Cs2SnCl5I in I4mm, #107 was studied in r2SCAN+D3(BJ), where its cell volume per atom equals 33.6 Å^3/atom.
Within GGA-PBEsol, ordered HgS0.2Te0.8 in R3m, #160 is found to have a bulk modulus B0 of 44 GPa.
HfCoZn in Cmcm was studied in HSE, where its formation energy from the elements equals -0.15 eV/atom.
Within r²SCAN, CuAl6 in C2/m, #12 is found to have a cell volume per atom of 15.2 Å^3/atom.
K3Cu2AgC6 in C2/m was studied in GGA-PBEsol (remark: doubtful: it relaxed to a cell whose proportions differ from the given one's by over 8%), where its mean high-frequency relative permittivity equals 3.838 and its directionally averaged long-wavelength refractive index equals 1.959.
CuPt-ordered In0.5Ga0.5P in R3m, #160 (+3% equibiaxial strain in (10-10)) was studied in PET-OMat-S+D3(BJ) (machine-learned potential), where its strain energy equals 17.50 meV per atom and its mean biaxial stress (tension positive) equals 3.986 GPa.
Ti5Ga in Cmmm, #65 was studied in r²SCAN, where its cell parameter a equals 4.031 Å, its lattice constant b equals 12.30 Å, its unit-cell parameter c equals 4.008 Å, its density equals 5.166 g/cm^3, its ⟨dNN⟩ equals 2.842 Å and its shortest Ti nearest-neighbour distance equals 2.842 Å.
Ca2ScO3 in Immm, #71 was studied in MACE-MPA-0 (machine-learned potential), where its formation energy from the elements equals -2.99 eV/atom.
Within GGA-PBEsol, Ga2Al2PBi3 in R3m, #160 is found to have a formation energy from the elements of 0.04 eV/atom.
Within HSE, Ca6SiGeO2 in Fm-3m, #225 is found to have a highest phonon frequency at q = 0 for the cell used in the calculation of 391.1 cm⁻¹.
GeSeH2 in Cm, #8 was studied in DD-RSH-CAM, where its calculated energy gap equals 3.21 eV.
Within HSE, Ag2SrSnCl6 in R3, #146 is found to have a lowest ω_opt(Γ) (< 0 if imaginary) of 27.68 cm⁻¹.
BN in P-6m2, #187 (ε_[1-100] = -3%, uniaxial) was studied in GFN1-xTB (tight binding), where its calculated Eg^dir equals 4.040 eV. Experiment gives BN (hexagonal (h-BN), P63/mmc) a smallest direct gap of 6.45 eV (film, doped, 300 K, photocurrent excitation spectroscopy).
BiTe2 in C2/m, #12 was studied in r2SCAN+D3(BJ), where its cell volume per atom equals 35.1 Å^3/atom.
Na2HgBr2I2 in P1, #1 (fixed Ag2HgBr2I2 cell) was studied in HSE, where its lowest ω_opt(Γ) (< 0 if imaginary) equals 29.00 cm⁻¹.
Within HSE06+D3, Zr2TiS3H3Br3 in Cm, #8 is found to have a cell volume per atom of 17.3 Å^3/atom.
Within HSE, ordered AuMg0.5Zn0.5 in P4/mmm, #123 is found to have a formation energy from the elements of -0.43 eV/atom.
Within PET-MAD-S 1.6+D3(BJ) (machine-learned potential), cinnabar (HgS) in P3221 (-0.8% biaxial strain in the (11-20) plane) is found to have a lowest ω_opt(Γ) (< 0 if imaginary) of 39.97 cm⁻¹.
Pt (+1% equibiaxial strain in (110)) was studied in SOGGA, where its density of states within about 0.2 eV of the Fermi energy equals 1.748 states/eV per atom, its average band velocity magnitude at EF equals 4.400 10⁵ m/s, its directionally averaged bare plasma frequency equals 8.920 eV, its orientationally averaged ρλ figure of merit equals 3.439 10⁻¹⁶ Ω m², its strain energy equals 3.502 meV per atom and its mean biaxial stress (tension positive) equals 3.866 GPa. In the lab, unstrained Pt (Fm-3m) shows a plasma energy of 5.1 eV.
Na2In2TeSe3 in C2, #5 was studied in SCAN+rVV10, where its CBM effective mass equals 0.22 m₀.
Within GGA-PBEsol, TaNbCo3Ag in R3m, #160 (remark: without LO-TO splitting) is found to have a highest phonon wavenumber at q = 0 (without LO–TO splitting) of 384 cm⁻¹.
Li5NBr2 in Immm, #71 (under +2.25% shear between [010] and [100]) was studied in B1WC, where its calculated Eg^dir equals 3.476 eV, its strain energy equals 0.677 meV per atom and its shear stress σs equals 0.577 GPa.
Within LDA+SOC, L12 Ni3Al (+2% [001] uniaxial strain, lateral dimensions fixed) is found to have a magnetic moment of 0.15 Bohr magnetons per atom. Experiment gives unstrained Ni3Al (Pm-3m) a net moment of 0.0563 μB/atom (at a low temperature).
LaPdMnGe2 in I-4m2, #119 (+1% equibiaxial strain in (110)) was studied in HSE, where its density of states within about 0.2 eV of the Fermi energy equals 0.245 states/eV per atom, its near-EF spin polarization equals 11.07 %, its largest local spin magnetic moment μ_spin equals 4.324 Bohr magnetons, its strain energy equals 2.107 meV per atom and its mean biaxial stress (tension positive) equals 1.726 GPa.